Calculated properties

r2SCAN gives hcp Pd (space group P63/mmc) an average volume per atom of 15.0 Å³/atom. Experiment gives Pd (Fm-3m) a volume of 14.71 Å³/atom (diffraction).
rev-vdW-DF2 predicts that rhombohedral Sr2O(CN2) (space group R-3m) has an average volume per atom of 16.8 Å³/atom.
r2SCAN predicts that MgPd4 (space group I4/m) has an average volume per atom of 15.1 Å³/atom.
r2SCAN predicts that orthorhombic Li2PbMgO4 (space group Pmn21) has an average volume per atom of 12.3 Å³/atom.
r2SCAN gives monoclinic Cu2HgSnSe2S2 (space group C2) an average volume per atom of 22.9 Å³/atom.
r2SCAN gives tetragonal La2Mn2O3Se2 (space group I4/mmm) an average volume per atom of 18.0 Å³/atom.
r²SCAN+rVV10 predicts that cubic Li2HgBi (space group Fm-3m) has an average volume per atom of 20.1 Å³/atom.
r2SCAN predicts that monoclinic Ca5MnO6 (space group C2/m) has an average volume per atom of 13.2 Å³/atom.
r2SCAN gives tetragonal tribarium silicate (space group I4/mcm) an average volume per atom of 16.7 Å³/atom. In the lab, it shows a volume of 16.62 Å³/atom (diffraction).
rev-vdW-DF2 predicts that tetragonal KRuAs (space group P4/nmm) has an average volume per atom of 23.0 Å³/atom.
r2SCAN gives rhombohedral Rb3Pd4F12 (space group R-3m) an average volume per atom of 16.0 Å³/atom.
r²SCANh predicts that trigonal BiInTe (space group P-3m1) has an average volume per atom of 38.0 Å³/atom.
r2SCAN predicts that filled skutterudite YFe4P12 has an average volume per atom of 13.7 Å³/atom.
r2SCAN predicts that cubic silicon diphosphide has an average volume per atom of 15.6 Å³/atom. When SiP2 (Pa-3) is measured, the volume is 15.36 Å³/atom (diffraction).
r2SCAN gives CrVO4-type titanium(III) orthophosphate (space group Cmcm) an average volume per atom of 11.2 Å³/atom. In experiments on TiPO4 (Cmcm), the volume is 11.09 Å³/atom (diffraction).
r2SCAN predicts that tetragonal TiTaC2 (space group P4/mmm) has an average volume per atom of 10.7 Å³/atom.